Computed values

- WNbC$_2$ [R$\bar{3}$m]: PET-OMat-S (machine-learned potential) formation energy -0.14 eV/atom
- PtNi$_4$CuAl$_6$ [Pm], uniaxial [010] strain of +1.5%: DFT-PBEsol lattice constant a 6.475 Å, lattice constant b 2.964 Å, lattice constant c 8.178 Å, density 7.318 g/cm³, mean distance to the nearest neighbour 2.491 Å, shortest distance from Ni to its first shell of neighbours 2.454 Å
- Pd$_4$Co$_2$Si$_3$ [Amm2], spin-unpolarized: DFT-PBEsol lattice constant a 3.593 Å, lattice constant b 10.29 Å, lattice constant c 6.239 Å, density 9.037 g/cm³, mean distance to the nearest neighbour 2.337 Å
- spinel MgSc$_2$S$_4$, +1.5% (001) biaxial strain: PET-OMat-S (machine-learned potential) volume 22.1 Å³/atom [experiment: unstrained MgSc2S4 (Fd-3m): volume = 21.43 Å³/atom (diffraction)]
- ordered In$_{0.75}$Ga$_{0.25}$Se [P3m1], uniaxial [11$\bar{2}$0] strain of +2%: PBE+D3(BJ) (remark: doubtful: the gap is so narrow that the bands may be inverted) electron effective mass 0.06 m_e
- monoclinic NaOH, +2% biaxial strain in (001), no Poisson relaxation: DFT-r2SCAN (remark: without LO-TO splitting) highest zone-center phonon 3803 cm-1
- PbZnS$_2$ [P$\bar{4}$m2]: PBE0@PBE calculated band gap 1.92 eV
- AuCu$_3$O$_2$ [R$\bar{3}$m], 2.5 GPa: PBE+D3(BJ) (remark: doubtful: it relaxed to a cell whose proportions differ from the given one's by over 8%) electron effective mass 1.24 m_e
- Sr2HfTiO6 [Amm2]: DFT-r2SCAN (remark: doubtful) electron effective mass 1.77 m_e
- RbCuCoF$_5$ [Imma]: PBE+U volume 15.6 Å³/atom
- Sc$_2$ZnSi [P4/mmm]: DFT-PBE volume 18.2 Å³/atom
- Sc$_2$Tl [P6$_3$/mmc]: SCAN density of states within about 0.2 eV of the Fermi level 1.307 states/eV per atom
- MgZrN2 [R-3m]: PET-OMat-S+D3(BJ) (machine-learned potential) formation energy -1.58 eV/atom
- Rb2PbO3 [Cmc21]: rev-vdW-DF2 calculated smallest direct gap 1.245 eV
- MgGe$_2$TiTe$_5$ [P3m1], applied [1$\bar{1}$00]–[0001] shear of +1.5%: LAK calculated band gap 0.00 eV
- ZnCdTe2 [P3m1]: optB88-vdW hole mass (harmonic mean over directions) 0.198 m_e
- Ti$_3$Bi [P6$_3$/mmc], +2% (0001) biaxial strain: DFT-PBE density of states within about 0.2 eV of the Fermi level 1.614 states/eV per atom, energy relative to the unstrained cell 7.392 meV/atom, mean in-plane stress, positive in tension 2.997 GPa
- rutile-type SiO$_2$, uniaxial [110] strain of +1.5%: CHGNet 0.3.0 (machine-learned potential) volume 8.1 Å³/atom [experiment: unstrained SiO2 (P42/mnm): volume = 7.75 Å³/atom (diffraction)]
- smithsonite (ZnCO$_3$) [R$\bar{3}$c]: DFT-PBE lowest optical phonon at the zone centre (negative if imaginary) 139.0 cm⁻¹
- GeSiN$_2$O [Cc], 4 GPa: DFT-PBE calculated band gap 3.75 eV
- ordered In$_{0.25}$Ga$_{0.25}$Al$_{0.5}$P [Cm]: DFT (LDA) electron effective mass 0.33 m_e
- FeTi$_2$S$_3$Se [Cm]: PET-OMat-S (machine-learned potential) bulk modulus 61 GPa
- orthorhombic PbCl$_2$: DFT-PBEsol (remark: doubtful) electron effective mass 0.74 m_e
- ordered In$_{0.5}$Ga$_{0.5}$Se$_{0.25}$Te$_{0.75}$ [Pmm2], 4.5 GPa: MACE-MPA-0 (machine-learned potential) volume 25.3 Å³/atom
- Y2BiO2 [I4/mmm], +1.5% biaxial strain in the (001) plane: DFT (LDA) lowest optical phonon at the zone centre (negative if imaginary) 60.10 cm⁻¹
- Ba2Bi [I4/mmm]: PET-MAD-S 1.6 (machine-learned potential) volume 44.6 Å³/atom
- Hf$_3$Nb$_3$Al$_2$C$_4$ [P3m1], 6 GPa: DFT-r2SCAN change in volume -2.973 %
- Ti$_3$Al [P6$_3$/mmc], applied [0001]–[1$\bar{1}$00] shear of +1.2%: PET-MAD-S 1.6 (machine-learned potential) energy relative to the unstrained cell 0.453 meV/atom, shear stress 0.724 GPa
- Rb$_2$PbSeSO$_6$ [R$\bar{3}$m]: SevenNet-0 (machine-learned potential) bulk modulus 27 GPa
- W2MoReS8 [P-6m2], +2% biaxial strain in the (0001) plane: GFN1-xTB (tight binding) calculated band gap 0.00 eV
- Ta2WRu9 [P4/mmm]: DFT-PBE density of states within about 0.4 eV of the Fermi level 1.010 states/eV per atom
- TlSbSn2O6 [Amm2]: DFT-PBEsol volume 13.8 Å³/atom